DFT results

HSE06 run on Mg3V2O8 (R-3m, #166) finished: computed minimum direct band gap = 5.00 eV [expt.: Mg3V2O8 (Cmce): optical gap = 3.85 eV (fundamental absorption boundary, optical absorption)]
r²SCAN run on V5Te4 (C2/m, #12) finished: bulk modulus B = 50 GPa
RPBE run on AgZn2InPo4 (I-42m, #121) finished: energy of hydrogen adsorption with the revised Perdew–Burke–Ernzerhof (RPBE) functional = 1.13 eV
r²SCAN run on Ba3Ti3O8 (Cmmm, #65) finished: ρ_calc = 5.91 g/cc, energy above the convex hull of competing phases = 18 meV/atom, cohesive energy per atom = 6.31 eV/atom, electronic DOS g(EF) = 0.22 per eV per atom
r²SCAN run on (111)-oriented Sc5Rh2In4 surface (Pbam, #55) finished: surface energy = 1.44 J m-2
RPA on RPBE's orbitals, for r2SCAN's lowest face run on Hf2NiAl3 (R-3m, #166) finished: γ_RPA = 2.01 J m-2
PBEsol run on Mo2IrB2 (Pnnm, #58) finished: average volume per atom = 11.1 Å^3/atom [expt.: volume = 11.20 Å³/atom (diffraction)]
r2SCAN+rVV10 run on BaLaAgTe3 (Pnma, #62) finished: average volume per atom = 34.2 Å^3/atom
r²SCAN run on (131)-oriented BaSr5O6 surface (C2/m, #12) finished: surface energy = 0.56 J m-2
r²SCAN run on Tl3AsSe3 (R3m, #160) finished: computed electronic band gap = 1.01 eV [expt.: band gap = 1.3 eV]
HSE06 run on GeAs2Te4 (R3m, #160) finished: computed minimum direct band gap = 0.05 eV, computed Eg (with SOC) = 0.00 eV
a hybrid's calculation of manganese's light (HSE06 ΔSCF on r2SCAN+U's structure, scaled to measurement) run on MgGeO3 (Pbca) finished: Eem(Mn²⁺) = 1.818 eV